Compound	Space group	System	experimental value	Method	Computed band gap [eV]
Hf3ZrS8	C2/m	-	-	PBE+D3(BJ)	0.77
2H-CuInO2	P6_3/mmc	-	-	WC	0.25
t-ZrO2	-	-1.5% biaxial strain in the (001) plane	unstrained ZrO2 (tetragonal, P42/nmc): band gap = 5.8 eV	GW (G₀W₀@PBEsol)	5.79
LaCo2As2	I4/mmm	on the lattice of LaCo2P2	-	LDA	0.00
wurtzite BN	-	+0.75% biaxial strain in the (0001) plane	unstrained BN (phase not stated): band gap = 6.4 eV (300 K, indirect)	PBE	5.37
SnGeSb2S5	R3m	-	-	rev-vdW-DF2	0.00
cubic Ba2BiTaO6	Fm-3m	+1% uniaxial strain along [001]	Ba2BiTaO6 (R-3): band gap = 3.2 eV (film, 40 nm, optical absorption)	PBE	2.70
2H-WSe2	-	+1% biaxial strain in the (0001) plane, other dimensions held	unstrained WSe2 (2H, P63/mmc): band gap = 1.2 eV	HSE06@PBE	1.27